Calculated properties

CsKNa2Li12Si4O16 (I4/m) | DFT (r2SCAN) | volume 10.7 Å³/atom
LaNiTeO6 (C2) | r²SCAN+U | volume 13.2 Å³/atom
Na<sub>3</sub>AgO<sub>2</sub> (Ibam, orthorhombic) | DFT (r2SCAN) | volume 14.4 Å³/atom [lab value: volume 14.68 Å³/atom (diffraction)]
KLiZnO<sub>2</sub> (C2/m, monoclinic) | DFT (r2SCAN) | volume 12.7 Å³/atom
Ag<sub>2</sub>ZnF<sub>4</sub> (Pbam, orthorhombic) | DFT (r2SCAN) | volume 13.1 Å³/atom
cobalt monotelluride (P6<sub>3</sub>/mmc, hexagonal) | DFT (r2SCAN) | volume 18.7 Å³/atom
LaInTeO<sub>6</sub> (P-31c, trigonal) | DFT (r2SCAN) | volume 14.4 Å³/atom
Ca<sub>2</sub>VO<sub>4</sub> (I-42d, tetragonal) | r²SCAN+U | volume 14.9 Å³/atom
Sr3ZnPdO6 (R-3c) | DFT (r2SCAN) | volume 13.5 Å³/atom
LuWO<sub>4</sub> (I4<sub>1</sub>/a, tetragonal) | r²SCAN+U | volume 12.0 Å³/atom
Rh<sub>3</sub>Pb<sub>2</sub>Se<sub>2</sub> (R-3m, rhombohedral) | DFT (r2SCAN) | volume 20.1 Å³/atom
dialuminium titanium pentaoxide (Cmc2<sub>1</sub>, orthorhombic) | DFT (r2SCAN) | volume 10.2 Å³/atom